half-Heusler FeSbTi
functional: GGA-PBE
remark: doubtful
volume: 18.1 Å³/atom

Cd<sub>2</sub>O<sub>7</sub>Re<sub>2</sub> [No. 227]
functional: GGA-PBEsol
lattice constant a: 10.27 Å
density: 8.706 g/cm³
mean distance to the nearest neighbour: 2.013 Å
experiment: a = 10.236 Å (phase I, cubic pyrochlore, 250 K, diffraction), density 8.82 g/cm³ (pyrochlore, single crystal, pycnometry)

selenium [No. 152]
functional: PBE+D3(BJ)
lattice constant a: 4.061 Å
lattice constant c: 5.134 Å
density: 5.365 g/cm³
mean distance to the nearest neighbour: 2.444 Å
shortest distance from Se to its first shell of neighbours: 2.444 Å
longest distance from Se to its first shell of neighbours: 2.444 Å
experiment: a = 4.366, c = 4.959 Å (hexagonal (hP3)), density 4.8 g/cm³ (hexagonal, 300 K)

Li3N [P6/mmm], -0.5% uniaxial strain along [0001]
functional: GGA-PBEsol
remark: without LO-TO splitting
top optical phonon: 705 cm-1

C<sub>2</sub>Hf<sub>3</sub>N<sub>2</sub>Nb [No. 8]
functional: GGA-PBE
shortest distance from Nb to its first shell of neighbours: 2.213 Å
longest distance from Nb to its first shell of neighbours: 2.335 Å

lithium tantalate [No. 62]
functional: MACE-MPA-0+D3(BJ) (machine-learned potential)
energy of formation: -2.82 eV/atom
experiment: LiTaO3 (rhombohedral, R3c): formation enthalpy -1416 kJ/mol (powder, 298 K, oxide melt solution calorimetry with thermochemical cycle)

1T-tin diselenide, +2% uniaxial strain along [1-100], other dimensions held
functional: rev-vdW-DF2
remark: without LO-TO splitting
top optical phonon: 224 cm-1

indium disilicate [No. 12], at 12 GPa
functional: HSE06@PBE
calculated band gap: 5.08 eV

CGe<sub>2</sub>SnTa<sub>2</sub> [No. 156]
functional: r2SCAN+rVV10
remark: doubtful: it includes the strain energy of another functional's geometry
energy of formation: 0.40 eV/atom

bismuth monotelluride [No. 164]
functional: GFN1-xTB (tight binding)
volume: 30.9 Å³/atom
experiment: volume 33.94 Å³/atom (diffraction)

tetragonal hafnium oxide
functional: TPSS
remark: doubtful: it includes the strain energy of another functional's geometry
energy relative to the Pca21 structure: 26.20 meV/atom

Mg<sub>2</sub>O<sub>10</sub>Sn<sub>3</sub>Ti [No. 8], +2.25% biaxial strain in the (001) plane
functional: LDA
longest distance from O to its first shell of neighbours: 2.222 Å
strain normal to the (001) plane: -1.444 %

L10 FeNi, +1.5% biaxial strain in the (100) plane
functional: EAM (force field)
volume: 11.6 Å³/atom
experiment: unstrained FeNi (P4/mmm): volume 11.49 Å³/atom (diffraction)

AlGaO<sub>3</sub> [No. 161], +1.5% biaxial strain in the (0001) plane, other dimensions held
functional: LDA
calculated band gap: 3.54 eV
experiment: AlGaO3 (alloy, R-3c): band gap 6.45 eV (film, XPS energy-loss onset)

FeCrGe [P63/mmc]
functional: vdW-DF-cx
density of states within about 0.2 eV of the Fermi level: 0.819 states/eV per atom
spin polarisation near the Fermi level: 21.97 %
largest spin moment on one atom: 2.065 μB

MnCo2Ni [P4mm]
functional: PET-OMat-S (machine-learned potential)
energy of formation: 0.03 eV/atom

ordered MoS<sub>0.5</sub>Se<sub>1.5</sub>, 2D form, +3% uniaxial strain along a shortest lattice vector
functional: LAK
calculated smallest direct gap: 1.647 eV

Ag<sub>2</sub>Sn<sub>3</sub> [No. 164]
functional: GGA-PBE
energy of formation: 0.07 eV/atom

Ni<sub>2</sub>PdPtSi<sub>4</sub> [No. 6]
functional: GGA-PBEsol
lattice constant a: 5.350 Å
lattice constant b: 3.414 Å
lattice constant c: 5.803 Å
density: 8.321 g/cm³
mean distance to the nearest neighbour: 2.321 Å
β of the conventional cell: 90.05 °

beta-silicon carbide, +2% biaxial strain in the (111) plane
functional: GGA-PBEsol
lattice constant a: 4.412 Å
density: 3.103 g/cm³
mean distance to the nearest neighbour: 1.891 Å
shortest distance from C to its first shell of neighbours: 1.891 Å
longest distance from C to its first shell of neighbours: 1.917 Å
strain normal to the (111) plane: -0.410 %
experiment: unstrained SiC (3C, F-43m): a = 4.36 Å (300 K); unstrained SiC (β, F-43m): density 3.16 g/cm³

NbSi6C7 [R3m]
functional: r2SCAN+rVV10
energy of formation: -0.22 eV/atom

CuAlTe2, sheet, +6% uniaxial strain in its plane, at right angles to a shortest lattice vector
functional: PET-MAD-S 1.6 (machine-learned potential)
energy relative to the unstrained cell: 19.92 meV/atom
uniaxial stress, positive in tension: 2.433 N/m

CuPt [No. 221]
functional: GGA-PBEsol
remark: doubtful: it includes the strain energy of another functional's geometry
energy of formation: -0.07 eV/atom

Fe<sub>2</sub>Mn<sub>2</sub>Ni<sub>5</sub>Pt [No. 99], -1% uniaxial strain along [001]
functional: r2SCAN+rVV10
net moment: 1.76 μB/atom

C<sub>2</sub>N<sub>4</sub>OY<sub>2</sub> [No. 15], +1% biaxial strain in the (001) plane
functional: GGA-PBE
remark: doubtful
hole mass (harmonic mean over directions): 1.647 m_e

ordered Ta<sub>0.5</sub>Nb<sub>0.5</sub>C [No. 166]
functional: SevenNet-0 (machine-learned potential)
volume: 11.3 Å³/atom

NbSi<sub>8</sub>TiV<sub>2</sub> [No. 25], -2% biaxial strain in the (001) plane
functional: GGA-PBEsol
calculated band gap: 0.00 eV

NiS<sub>2</sub>Se<sub>2</sub>Ti<sub>2</sub> [No. 8], -1% uniaxial strain along [100]
functional: GGA-PBEsol
longest distance from S to its first shell of neighbours: 2.484 Å
mean transverse strain: 0.258 %

AgAuNi<sub>4</sub>Sn<sub>4</sub> [No. 6]
functional: r²SCAN
remark: doubtful: it includes the strain energy of another functional's geometry
energy of formation: -0.13 eV/atom

EuGaLi [No. 186]
functional: PBE+U
energy of formation: -0.25 eV/atom

rutile germanium dioxide
functional: GGA-PBEsol
static permittivity: 13.9
experiment: static permittivity 14.5 (single crystal, in the basal plane, infrared reflectance)

MoCo [R-3m], +0.75% biaxial strain in the (0001) plane
functional: GGA-PBE
density of states within about 0.4 eV of the Fermi level: 1.145 states/eV per atom
largest spin moment on one atom: 1.000 μB
energy relative to the unstrained cell: 2.510 meV/atom
mean in-plane stress, positive in tension: 3.662 GPa